When AgCa2I5 (C2/m) is calculated with DFT (r2SCAN), the total magnetic moment per atom is 0.00 Bohr magnetons per atom.
When CuSmO3 (Pnma) is calculated with r2SCAN+U, the density ρ is 7.33 g cm⁻³ and the decomposition energy (negative if stable) is 53 meV/atom.
When AgLaCaSe3 (Pnma) (gap: HSE06, wavelength: 254, period: 100, width: 30, height: 150) is calculated with r2SCAN with the gap of HSE06, with independent particles, the index of refraction of the film at 254 nm is 2.77 and the Im(ñ) of the film at 254 nm is 1.68.
When the (10-2) face of Ti4Ca3N7 (C2/m) is calculated with DFT (r2SCAN), the work function φ is 2.08 eV.
We ran DFT (r2SCAN) on the (010) face of ReTi2Zr6 (C2/m) and found that its surface energy γ is 1.77 J m-2.
When Pd4La5S (Immm) is calculated with DFT (PBEsol), the rigidity modulus is 21 GPa and the Young's modulus is 57 GPa.
We ran DFT (r2SCAN) on calcium ferrate(IV) (CaFeO3) (P2_1/m) and found that its highest magnetic moment on any atom is 2.95 μ_B, its μ_0M_s is 0.00 T and its energy by which FM order is favored over the best competing order is -102 meV per magnetic atom. In experiments on CaFeO3 (Pnma), the ordered moment is 3.5 μB (for Fe, the larger of two Fe moments, in a spiral model, at 15 K, by neutron diffraction, on a powder).
When Li3LaSb2 (P-3m1) is calculated with r2SCAN with the gap of HSE06, with independent particles, the Im(ñ) of the film at 365 nm is 1.80 and the index of refraction of the film at 365 nm is 3.00.
When the (130) face of Rh2Ru2SrB4 (P-4) is calculated with DFT (r2SCAN), the work function φ is 4.11 eV.
We ran DFT (r2SCAN) on BaMg2Cd2Te5 (P-4m2) and found that its density ρ is 4.96 g cm⁻³, its decomposition energy (negative if stable) is 48 meV/atom and its cohesive energy of the solid is 2.92 eV/atom.
When Al2Mg3CaNa2S8 (P1) is calculated with DFT (r2SCAN), the static dielectric constant is 6.4.
When benitoite-type BaSi4O9 is calculated with hybrid DFT (HSE06), the formation energy is -2.98 eV/atom.
We ran DFT (r2SCAN) on HfRa2Si2O8 (P4bm) and found that its total magnetic moment per atom is 0.00 Bohr magnetons per atom.
When the (010) face of CdHgMg2S4 (Pmn2_1) is calculated with DFT (r2SCAN), the surface energy γ is 0.36 J m-2.
We ran G0W0 from r2SCAN (with r2SCAN's spin-orbit coupling added) on WSb2O6 (Fmm2) and found that its minimum vertical band gap from one-shot GW with spin-orbit coupling is 3.99 eV and its calculated Eg,dir − Eg (G0W0+SOC) is 0.11 eV.
When Al3MgSiP5 (P2_1) is calculated with DFT (r2SCAN), the static dielectric constant is 9.8.
We ran DFT (r2SCAN) on Pd3Fe (P6_3/mmc) and found that its rigidity modulus is 49 GPa and its Young's modulus is 134 GPa.
When the (01-13) face of Be4TaHf3Ge4 (P-3m1) is calculated with DFT (r2SCAN), the work function φ is 4.37 eV.
We ran r2SCAN+D4 on Bi2Ge3Se6 (Cm) and found that its volume per atom is 25.9 A^3/atom.
When zirconium oxysulfide (ZrOS) (P2_13) (wavelength: 193) is calculated with hybrid DFT (HSE06), the real part of the complex refractive index at 193 nm from HSE06 bands is 2.59 and the birefringence at 193 nm from the HSE06 band structure is 0.000.
When Mo (Im-3m) is calculated with DFT (r2SCAN), the total magnetic moment per atom is 0.00 Bohr magnetons per atom.
We ran r2SCAN+rVV10 on SbI2 (Fd-3m) and found that its degree of current spin polarization (negative when minority-spin dominated) is 0.00 %, its RMS Fermi velocity vF,rms is 3.25 10⁵ m/s, its lowest Drude plasma frequency in any crystal direction is 1.89 eV, its ρλ product is 47.7 10⁻¹⁶ Ω m², its resistivity times electron mean free path along the axis where the product is smallest is 47.7 10⁻¹⁶ Ω m² and its product of bulk resistivity and mean free path along the least favourable axis is 47.7 10⁻¹⁶ Ω m².
We ran r2SCAN+D4 on AsTe2 (P-3m1) and found that its rigidity modulus is 8 GPa and its Young's modulus is 23 GPa.
When SnMgCs2Te4 (C2/c) is calculated with r2SCAN+rVV10, the density ρ is 4.48 g cm⁻³, the decomposition energy (negative if stable) is 24 meV/atom and the cohesive energy of the solid is 3.03 eV/atom.
We ran DFT (r2SCAN) on Be12SiB6 (Cm) and found that its total magnetic moment per atom is 0.00 Bohr magnetons per atom.
When BiSr2Cs (R-3m) is calculated with r2SCAN+rVV10, the total magnetic moment per atom is 0.28 Bohr magnetons per atom.
We ran HSE06+D3 on SnGeTeS (R3m) and found that its calculated smallest direct band-gap energy Eg,dir is 0.63 eV, its density ρ is 5.65 g cm⁻³ and its decomposition energy (negative if stable) is 63 meV/atom.
We ran DFT (r2SCAN) on In2Ba5Se6 (R-3m) and found that its formation energy is -1.91 eV/atom.
We ran r2SCAN+U on copper(I) perrhenate (CuReO4) (P3_121) and found that its density ρ is 5.14 g cm⁻³ and its decomposition energy (negative if stable) is 19 meV/atom. As measured, CuReO4 (phase not stated) has a density of 5.7 g/cm³.
We ran r2SCAN+rVV10 on Te2Se (C2/m) and found that its calculated electronic band gap is 0.00 eV.
We ran DFT (r2SCAN) on CrVB2 (Amm2) and found that its incompressibility is 303 GPa.
When ZrMo2O8 (C2/m) is calculated with rev-vdW-DF2, the calculated smallest direct band-gap energy Eg,dir is 3.16 eV.